Within r2SCAN+D3(BJ), ordered InGaTe0.5S2.5 [Cm] is found to have an average volume per atom of 24.0 Å3/atom.

Mg2PbF6 [P-31m] was studied in DFT-PBEsol, where its average volume per atom equals 13.9 Å3/atom.

Bi5SbTe4S5 [Cm] was studied in MACE-MPA-0+D3(BJ) (machine-learned potential), where its average volume per atom equals 29.3 Å3/atom.

RhCo4 [I4/mmm] was studied in DFT-PBEsol, where its average volume per atom equals 11.2 Å3/atom.

In experiments on ZrO2 (P21/c), the volume is 11.72 Å³/atom (diffraction). monoclinic ZrO2 [P21/c] was studied in DFT-r2SCAN, where its average volume per atom equals 11.8 Å3/atom.

Ti3Cu4Si4 [Immm] was studied in DFT-r2SCAN, where its average volume per atom equals 13.5 Å3/atom.

Within DFT-r2SCAN, RuCo4Si5 [P4/mmm] is found to have an average volume per atom of 10.8 Å3/atom.

Within DFT-r2SCAN, Sc3Pd2Cu [P4/mmm] is found to have an average volume per atom of 17.7 Å3/atom.